Formula; Space group; Case; experiment; Theory; Result
Cd4Co2Ir9Ta3; Cmmm; -; -; r2SCAN meta-GGA; energy of formation -0.37 eV per atom
Fe2P-type GePt2; -; spin-restricted; -; r2SCAN meta-GGA; calculated band gap 0.00 eV
Al2B2BaO7; Cmcm; -; -; r2SCAN meta-GGA; "density 3.32 g/cm³; energy above competing phases 67 meV/atom; cohesive energy 6.47 eV/atom"
O16Sb6Sn3Zn3; Pccm; -; -; r2SCAN meta-GGA; "mean surface energy of the equilibrium shape 0.37 J/m²; share of the equilibrium shape on its main form of face 47 %; flatness of the equilibrium shape 1.68; elongation of the equilibrium shape 1.48; sphericity of the equilibrium shape 0.80; formation energy of a 5 nm particle -1.419 eV per atom"
ordered TiGe0.75Si0.25(012) surface; P21/m; -; -; r2SCAN meta-GGA; surface energy 1.50 J/m²
VW2B4; Immm; (110) surface; -; r2SCAN meta-GGA; work function 4.68 eV
AgInTe2; P-4m2; -; AgInTe2 (I-42d): formation enthalpy -115 kJ/mol (at 298 K, by electromotive force measurements); r2SCAN+rVV10; energy of formation -0.32 eV per atom
Li3NbSe4(010) surface; Pna21; -; -; r2SCAN meta-GGA; surface energy 0.25 J/m²